First-principles data

We ran HSE06 on Ba3CoN2O in P4/mmm, #123 (remark: doubtful) and found that its calculated band gap is 1.16 eV.

When In4NP2As in Cm, #8 is calculated with r2SCAN, the calculated band gap is 0.00 eV.

We ran PBEsol on K2Li2SeTe in P4mm, #99 (uniaxial strain ε = +1.2% along [110]) and found that its volume is 26.6 Å³ per atom.

We ran r2SCAN+D3(BJ) on B2S2Te9 in C2, #5 and found that its energy of formation is 0.22 eV per atom.

When ZnCN2 in R-3m, #166 (under biaxial strain of -2.4% in the (11-20) plane) is calculated with PET-MAD-S 1.6 (machine-learned potential), the energy relative to the unstrained cell is 10.50 meV/atom and the mean in-plane stress, positive in tension is -6.769 GPa.

We ran HSE06 on ordered Sc0.75In0.25N in Pmmn, #59 and found that its calculated smallest direct gap is 1.679 eV.

When LaIr3Pt2 in P6/mmm is calculated with PBEsol (remark: without LO-TO splitting), the top optical phonon is 216 cm⁻¹.

When AuAlSe2 in I-42d is calculated with HSE06, the calculated band gap is 1.15 eV.

We ran PET-OMAD-S (machine-learned potential) on ordered Hf0.5Zr0.5Zn in P4mm, #99 and found that its bulk modulus is 96 GPa.

When Ta2VCrCo2 in C2/m, #12 is calculated with r2SCAN+rVV10, the energy of formation is -0.09 eV per atom.

We ran N12 on Ba2PbV6O18 in C222, #21 and found that its mean electron mass is 3.01 electron masses.

When cinnabar CdTe in P3121, #152 (under biaxial strain of +2.4% in the (10-10) plane) is calculated with PBEsol, the volume is 31.0 Å³ per atom. As measured, unstrained CdTe (F-43m) has a volume of 34.01 Å³/atom (diffraction).

When Pb3ZnSTe2Se in Pm, #6 (uniaxial strain ε = -2.4% along [001]) is calculated with HSE06, the volume is 31.1 Å³ per atom.

When Nb2H in C2/m, #12 is calculated with HSE06, the density of states within about 0.2 eV of the Fermi level is 0.432 states/eV per atom and the mean Fermi velocity is 6.279 10⁵ m/s.

When Ga2AlP2Sb in I-4m2, #119 is calculated with r2SCAN, the calculated band gap is 0.84 eV.

We ran PET-OMat-S (machine-learned potential) on Bi2O2Se in I4/mmm and found that its volume is 19.1 Å³ per atom. As measured, it has a volume of 18.49 Å³/atom (diffraction).

We ran PBEsol on CsBaP in P4/nmm, #129 and found that its calculated smallest direct gap is 0.923 eV.

We ran HSEsol on NaSrHgBi in F-43m and found that its volume is 29.8 Å³ per atom.

When V2Pt3Zn in P4/mmm is calculated with HSE06 (remark: doubtful: it includes the strain energy of another functional's geometry), the energy of formation is -0.68 eV per atom.

When Heusler ZrAu2In in Fm-3m, #225 is calculated with HISS (remark: without LO-TO splitting), the top optical phonon is 146 cm⁻¹.

We ran HISS+SOC on Hf3ZnN in Pm-3m, #221 and found that its density of states within about 0.2 eV of the Fermi level is 0.433 states/eV per atom.

When Sc2ZnAl3 in R-3m, #166 is calculated with AM05, the volume is 17.4 Å³ per atom.

When ordered Ta0.6Nb0.4 in I4/mmm, #139 is calculated with r2SCAN+SOC, the density of states within about 0.2 eV of the Fermi level is 1.423 states/eV per atom.

When Hf2PtNi in Amm2, #38 is calculated with MS0 (remark: doubtful: it includes the strain energy of another functional's geometry), the energy of formation is -0.86 eV per atom.